Calculated properties

Formula	Symmetry	System	Theory	Volume [Å³/atom]	experiment
La3RuIn	#69	-	DFT (PBEsol)	27.2	-
CuZnScSe3	#8	-	r2SCAN meta-GGA	23.8	-
V5Al4	#139	ε_biax = +0.5% in the (110) plane	r2SCAN meta-GGA	14.2	-
Ba8Sn3GeP8	#1	-	r2SCAN meta-GGA	31.6	-
Na2ThAs2	#164	-	r²SCAN+SOC	26.3	-
C9H5N	P-1	at 2 GPa	r²SCAN+D3(BJ)	9.5	C9H5N (P-1) at ambient pressure: volume = 11.57 Å³/atom (173 K, diffraction)
AgAl3In2Se8	#81	-	HSE06 hybrid DFT	26.9	-
CI3F3Ge	#12	-	r²SCAN+D3(BJ)	29.3	-
Ba3As2N	P-62m	-	PET-OMat-S+D3(BJ) (machine-learned potential)	30.3	-
Mg2GdAg	I4/mmm	at 4.5 GPa	MACE-MPA-0 (machine-learned potential)	21.0	-
BaMn2Sn2	#139	-	HSE12	27.6	-
C22H10Cl4N2	#2	at 6 GPa	BEEF-vdW	10.2	C22H10Cl4N2 (P-1) at ambient pressure: volume = 12.57 Å³/atom (174 K, diffraction)
Ag3Al5	Pmmm	-	r²SCAN+SOC	16.5	-
Cd2HgS2Te	#8	at 2 GPa	DFT-LDA	25.7	-
Sc2CoRh3Sn2	Fmmm	-1.5% uniaxial strain along [100]	r2SCAN meta-GGA	16.0	-
LiAlPb2O6	P-31m	-	MACE-MPA-0 (machine-learned potential)	11.9	-